crystal & symmetry & theory & remark & result & experimental value \\
\hline
triclinic Sr$_{2}$CuSe$_{3}$O$_{9}$ & P$\bar{1}$ & r²SCAN & - & elastic constant C$_{24}$ 2.6 GPa; elastic constant C$_{25}$ 0.4 GPa; elastic constant C$_{26}$ 6.8 GPa; elastic constant C$_{34}$ -4.1 GPa; elastic constant C$_{35}$ 5.6 GPa; elastic constant C$_{36}$ -4.6 GPa & - \\
tetragonal WCaO$_{4}$ & I4$_{1}$/a & r²SCAN & - & elastic constant C$_{11}$ 152 GPa; elastic constant C$_{12}$ 66.2 GPa; elastic constant C$_{13}$ 48.3 GPa; elastic constant C$_{33}$ 135 GPa; elastic constant C$_{44}$ 33.9 GPa; elastic constant C$_{66}$ 42.0 GPa & C11 = 143 GPa (single crystal, 293 K), C12 = 62.6 GPa (tetragonal, single crystal, 298 K), C13 = 50.4 GPa (single crystal, 293 K), C33 = 128 GPa (single crystal, 293 K), C44 = 33.7 GPa (scheelite, single crystal, 298 K), C66 = 47.7 GPa (4.2 K, ultrasound velocities) \\
orthorhombic In$_{2}$Pt$_{2}$PdZr$_{3}$Mg & Amm2 & r²SCAN & - & elastic constant C$_{11}$ 153 GPa; elastic constant C$_{12}$ 110 GPa; elastic constant C$_{13}$ 125 GPa; elastic constant C$_{22}$ 210 GPa; elastic constant C$_{23}$ 88.0 GPa; elastic constant C$_{33}$ 219 GPa & - \\
tetragonal RhTaTi$_{2}$ & P4/mmm & r²SCAN & - & elastic constant C$_{11}$ 259 GPa; elastic constant C$_{12}$ 163 GPa; elastic constant C$_{13}$ 136 GPa; elastic constant C$_{33}$ 234 GPa; elastic constant C$_{44}$ 97.1 GPa; elastic constant C$_{66}$ 73.0 GPa & - \\
orthorhombic CuTmB$_{5}$O$_{10}$ & Ibam & r²SCAN & - & elastic constant C$_{44}$ 147 GPa; elastic constant C$_{55}$ 36.0 GPa; elastic constant C$_{66}$ 22.4 GPa & - \\
cubic CaK$_{6}$I$_{8}$ & Fm$\bar{3}$m & r²SCAN+rVV10 & - & elastic constant C$_{11}$ 28.9 GPa; elastic constant C$_{12}$ 3.5 GPa; elastic constant C$_{44}$ 4.0 GPa & - \\
Ba3LaTe4 & Cmmm & r²SCAN+rVV10 & - & elastic constant C$_{11}$ 65.3 GPa; elastic constant C$_{12}$ 9.8 GPa; elastic constant C$_{13}$ 41.1 GPa; elastic constant C$_{22}$ 96.4 GPa; elastic constant C$_{23}$ 9.0 GPa; elastic constant C$_{33}$ 64.9 GPa & - \\
monoclinic N$_{2}$H$_{8}$MoO$_{4}$ & C2/m & r²SCAN+rVV10 & - & elastic constant C$_{44}$ 3.5 GPa; elastic constant C$_{55}$ 15.6 GPa; elastic constant C$_{66}$ 2.2 GPa; elastic constant C$_{15}$ 7.8 GPa; elastic constant C$_{25}$ 7.8 GPa; elastic constant C$_{35}$ 10.0 GPa & - \\
tetragonal BiGa$_{2}$Mg & P4/mmm & r²SCAN & - & elastic constant C$_{11}$ 62.7 GPa; elastic constant C$_{12}$ 40.7 GPa; elastic constant C$_{13}$ 38.3 GPa; elastic constant C$_{33}$ 56.5 GPa; elastic constant C$_{44}$ 2.4 GPa; elastic constant C$_{66}$ 16.1 GPa & - \\
ZnP4O11 & P-1 & r²SCAN & - & elastic constant C$_{45}$ -0.3 GPa; elastic constant C$_{46}$ 0.1 GPa; elastic constant C$_{56}$ 1.6 GPa & - \\
MgSn(SO4)2 & C2/m & r²SCAN & - & elastic constant C$_{44}$ 45.6 GPa; elastic constant C$_{55}$ 26.3 GPa; elastic constant C$_{66}$ 32.5 GPa; elastic constant C$_{15}$ -14.1 GPa; elastic constant C$_{25}$ -11.8 GPa; elastic constant C$_{35}$ -4.1 GPa & - \\
monoclinic VInZnF$_{6}$ & C2 & r²SCAN+U & - & elastic constant C$_{46}$ -4.1 GPa & - \\
cubic Al$_{2}$RhTi$_{3}$C & Fd$\bar{3}$m & r²SCAN & - & elastic constant C$_{11}$ 321 GPa; elastic constant C$_{12}$ 107 GPa; elastic constant C$_{44}$ 114 GPa & - \\
monoclinic ZrCrKS$_{4}$ & Pm & r²SCAN & - & elastic constant C$_{46}$ -1.0 GPa & - \\
tetragonal Al$_{4}$GaNi & I4$_{1}$/amd & r²SCAN & - & elastic constant C$_{11}$ 156 GPa; elastic constant C$_{12}$ 70.1 GPa; elastic constant C$_{13}$ 68.9 GPa; elastic constant C$_{33}$ 179 GPa; elastic constant C$_{44}$ 75.7 GPa; elastic constant C$_{66}$ 81.0 GPa & - \\
MgNi2TeO6 & P21/c & r²SCAN+U & - & elastic constant C$_{46}$ -2.7 GPa & - \\
monoclinic IrLiK$_{3}$O$_{4}$ & C2/c & r²SCAN & - & elastic constant C$_{11}$ 104 GPa; elastic constant C$_{12}$ 26.9 GPa; elastic constant C$_{13}$ 25.6 GPa; elastic constant C$_{22}$ 66.1 GPa; elastic constant C$_{23}$ 31.3 GPa; elastic constant C$_{33}$ 61.5 GPa & - \\
YIrO4 & P21/c & r²SCAN & elastically unstable & elastic constant C$_{46}$ 3.9 GPa & - \\
Sc2PtGa & P4/mmm & r²SCAN & - & elastic constant C$_{11}$ 158 GPa; elastic constant C$_{12}$ 105 GPa; elastic constant C$_{13}$ 82.6 GPa; elastic constant C$_{33}$ 147 GPa; elastic constant C$_{44}$ 65.2 GPa; elastic constant C$_{66}$ 67.4 GPa & - \\
monoclinic AlBa$_{2}$Te$_{4}$ & P2$_{1}$/m & r²SCAN+rVV10 & - & elastic constant C$_{46}$ -0.7 GPa & - \\
TbNiGa$_2$ & No. 63 & r²SCAN & - & elastic constant C$_{44}$ 55.0 GPa; elastic constant C$_{55}$ 97.1 GPa; elastic constant C$_{66}$ 43.1 GPa & - \\
monoclinic LaSc$_{3}$B$_{4}$O$_{12}$ & C2/c & r²SCAN & - & elastic constant C$_{44}$ 32.4 GPa; elastic constant C$_{55}$ 61.1 GPa; elastic constant C$_{66}$ 92.1 GPa; elastic constant C$_{15}$ 6.7 GPa; elastic constant C$_{25}$ 21.2 GPa; elastic constant C$_{35}$ 32.7 GPa & - \\
Ca2NF & R-3m & r²SCAN & - & elastic constant C$_{11}$ 169 GPa; elastic constant C$_{12}$ 42.8 GPa; elastic constant C$_{13}$ 36.7 GPa; elastic constant C$_{33}$ 115 GPa; elastic constant C$_{44}$ 38.5 GPa; elastic constant C$_{14}$ -8.3 GPa & - \\
Ruddlesden-Popper TiSr$_{2}$O$_{4}$ & - & r²SCAN & - & elastic constant C$_{11}$ 265 GPa; elastic constant C$_{12}$ 69.2 GPa; elastic constant C$_{13}$ 83.6 GPa; elastic constant C$_{33}$ 249 GPa; elastic constant C$_{44}$ 72.9 GPa; elastic constant C$_{66}$ 88.4 GPa & - \\